Crystal	Space group	Case	observed	Method	V/N [Å3/atom]
AlAsGa$_3$N$_3$	Pm, no. 6	-1.2% (001) biaxial strain	-	DFT-PBEsol	13
Al$_3$As$_2$P	I-4m2, no. 119	-	-	PET-MAD-S 1.6 (machine-learned potential)	22
Pt2Si	I4/mmm	+2.4% biaxial strain in the (100) plane	unstrained Pt2Si (I4/mmm): volume = 15.49 Å³/atom (diffraction)	MS1	15
Au$_4$Sn	I4/m, no. 87	-	-	MACE-MPA-0 (machine-learned potential)	19
YNiAuZn	R3m	+0.75% biaxial strain in the (0001) plane	-	DFT-r2SCAN	18
Ag$_4$PdY	R3m, no. 160	-	-	DFT-r2SCAN	19
zinc-blende ZnS	F-43m	-3% uniaxial strain along [001]	unstrained ZnS (F-43m): volume = 20.51 Å³/atom (diffraction)	PBEsol+D3(BJ)	19
NbRu$_2$Ti	Fm-3m, no. 225	-	-	PET-OMAD-S (machine-learned potential)	15
LiNbO3-type ZnTiO3	R3c	-3% biaxial strain in the (0001) plane	-	DFT-PBEsol	10
PRu$_2$SiY	I4mm, no. 107	-	-	DFT-r2SCAN	16
Al2SSe2	I41md	-	-	rev-vdW-DF2	27
SSe$_4$Zn$_5$	I-4m2, no. 119	-	-	Stillinger-Weber (force field)	22
CaIrN	P42/mmc	-	-	r²SCAN+SOC	16
tetragonal rutile O$_2$Sn	-	+1.2% uniaxial strain parallel to [001]	unstrained O2Sn (P42/mnm): volume = 11.91 Å³/atom (diffraction)	mBEEF	12
As$_3$AuTi$_2$	P-4m2, no. 115	-	-	PET-OMat-S (machine-learned potential)	18
Hg$_4$S$_5$Zn	I-4m2, no. 119	-	-	optB88-vdW	25
InMg$_2$SnSr	I4mm, no. 107	-	-	DFT-r2SCAN	28
HgIn$_2$O$_6$Zn$_2$	R3m, no. 160	-	-	DFT-HSE06	14
Al$_2$GaN$_3$	I4/mmm, no. 139	at 20 GPa	-	DFT-r2SCAN	8
Ga$_3$NbV$_2$	C2/m, no. 12	-	-	HISS	15
C$_2$CsCu	P4/mmm, no. 123	-	-	DFT (LDA)	26
Mg2Hg2S3Se	R3m	-	-	DFT-HSE06	25
delafossite CuInO2	R-3m	-	volume = 13.60 Å³/atom (diffraction)	r²SCAN+D3(BJ)	14
B$_6$Nb$_2$Ta	R-3m, no. 166	-	-	DFT-r2SCAN	9
Mg2SeTe	P3m1	-	-	DFT-r2SCAN	30
Al$_3$As$_6$Ga$_2$In	P3m1, no. 156	-	-	DFT-HSE06	24
AsMg$_2$PRb$_2$	P4mm, no. 99	-	-	DFT-r2SCAN	28
ordered Rb<sub>1.5</sub>K<sub>0.5</sub>Se	P-4m2, no. 115	-	-	DFT-PBEsol	41
Na$_2$S	P4$_2$/mnm, no. 136	-	Na2S (Fm-3m): volume = 23.39 Å³/atom (diffraction)	DFT (LDA)	26
2H-Te$_2$V	P6$_3$/mmc, no. 194	-	Te2V (C2/m): volume = 24.47 Å³/atom (diffraction)	HSE06+D3(BJ)	23
Ag$_4$ScY	C2/m, no. 12	+0.5% (010) biaxial strain	-	r²SCAN+SOC	20
ScTiNO2	I212121	-	-	DFT-r2SCAN	11